Simulation summary

formula & space group & experiment & theory & unit cell dimension a [angstrom] & c-axis length [angstrom] \\
\hline
LiNi2P2 & I4/mmm & a = 3.764, c = 9.202 Å (diffraction) & r2SCAN & 3.739 & 9.125 \\